Simulation summary

[HSE06@PBE] Na3SbO3 (I-43m): calculated electronic band gap = 4.1 eV
[rev-vdW-DF2] Cd2Ge2SSeTe2 (Pm): d_avg (Cd site to first-shell neighbours) = 3.130 Å
[HSE06@PBE] Al₇InN₈ (No. 8): calculated electronic band gap = 3.9 eV
[CHGNet 0.3.0 (machine-learned potential)] C₂Ca₃Cd₂Hf₃ (No. 115), -1.5% biaxial strain in the (001) plane: strain energy per atom = 5.183 meV per atom, average in-plane stress (σ_xx + σ_yy)/2 (tensile > 0) = -2.669 GPa
[rSCAN] Br₂ClCuNa₂ (No. 156) (remark: doubtful: it includes the strain energy of another functional's geometry): heat of formation = -1.4 eV/atom
[DFT-PBEsol] GeN₄Si₂ (No. 6), -0.8% uniaxial strain along [001]: unit-cell parameter a = 7.765 Å, unit cell dimension b = 2.970 Å, unit-cell parameter c = 7.704 Å, ρ_calc = 3.970 g/cm³, average nearest-neighbour interatomic distance = 1.753 Å, shortest center-to-vertex distance in the Ge coordination polyhedron = 1.795 Å
[DFT-PBEsol] AlC₂V (No. 156), +1% uniaxial strain along [0001]: magnetic moment per atom = 0.0 Bohr magnetons per atom
[PET-MAD-S 1.6 (machine-learned potential)] MoNbSi₄Ti₂ (No. 25) (remark: doubtful: it relaxed to a cell whose proportions differ from the given one's by over 8%): lowest ω_opt(Γ) (< 0 if imaginary) = 134.4 cm-1
[DFT-PBEsol] Co4Cu3 (P3m1), +3% shear strain between [1-100] and [11-20]: density of states within about 0.4 eV of the Fermi energy = 0.803 states/eV per atom, spin polarization around the Fermi energy = -49.31 %, highest spin moment of any atom = 1.639 μB, strain energy per atom = 2.209 meV per atom, shear stress τ = 2.373 GPa
[EAM (force field)] Ag₂CuMo₂ (No. 107) (remark: doubtful: it relaxed to a cell whose proportions differ from the given one's by over 8%): volume = 16 A^3/atom
[DFT-PBE] GaS, sheet, -0.8% uniaxial strain in its plane, at right angles to a shortest lattice vector: average nearest-neighbour interatomic distance = 2.351 Å, vertical distance between the top and bottom atoms = 4.654 Å, shortest center-to-vertex distance in the S coordination polyhedron = 2.351 Å, first-shell S bond distance (max.) = 2.357 Å, resulting in-plane strain in the transverse direction = 0.197 %
[PBE+U] CsCuGd₂S₄ (No. 63): heat of formation = -1.9 eV/atom
[vdW-DF] graphite (C) (P63/mmc), +1% biaxial strain in the (0001) plane: volume = 10 A^3/atom; vs experimental value: unstrained C (P63/mmc): volume = 8.82 Å³/atom (diffraction)
[DFT-PBE] HfN₂Ti (No. 187): heat of formation = -1.6 eV/atom
[PET-OMat-S (machine-learned potential)] FeMn₃Zn₄ (No. 123): volume = 13 A^3/atom
[DFT (r2SCAN)] Al₃In₃N₄P₂ (No. 156), at 3 GPa: density of states within about 0.4 eV of the Fermi energy = 0.065 states/eV per atom
[MACE-MPA-0 (machine-learned potential)] eta-AuSn₄ (No. 68), +1% biaxial strain in the (001) plane: volume = 26 A^3/atom; vs experimental value: unstrained AuSn4 (Aea2): volume = 24.84 Å³/atom (diffraction)
[DFT-PBEsol] rammelsbergite (As₂Ni), +3.6% uniaxial strain along [010]: calculated electronic band gap = 0.0 eV; vs experimental value: unstrained As2Ni (β, rammelsbergite, marcasite type, Pnnm): band gap = 0.05 eV (ceramic, approximate thermal gap from 400-500 K data, sintered sample, resistivity versus temperature)
[DFT-PBEsol] CrNiTe₂ (No. 160): calculated electronic band gap = 0.0 eV
[PET-MAD-S 1.6 (machine-learned potential)] YSc3Al3N7 (R3m), +3.6% biaxial strain in the (0001) plane, other dimensions held: strain energy per atom = 42.07 meV per atom, average in-plane stress (σ_xx + σ_yy)/2 (tensile > 0) = 16.70 GPa
[PET-OMAD-S (machine-learned potential)] Cd2ZnSeTe2 (P3m1): G_Hill = 16.05 GPa, isotropic Young's modulus in the Voigt–Reuss–Hill (VRH) scheme = 43.14 GPa, single-crystal elastic constant C11 = 71.11 GPa, single-crystal elastic constant C12 = 34.36 GPa, single-crystal elastic constant C13 = 31.22 GPa, single-crystal elastic constant C33 = 78.44 GPa
[PET-OMat-S (machine-learned potential)] Na2Cu2WO6 (C2/m): bulk elastic modulus = 65 GPa
[revPBE] Ba2SrHf3O9 (P4/mmm) (remark: doubtful): reciprocal of the direction-averaged inverse hole effective mass = 1.289 m_e
[GFN1-xTB (tight binding)] HfSi2N4 (Pm), on the lattice of GeSi2N4: calculated electronic band gap = 1.0 eV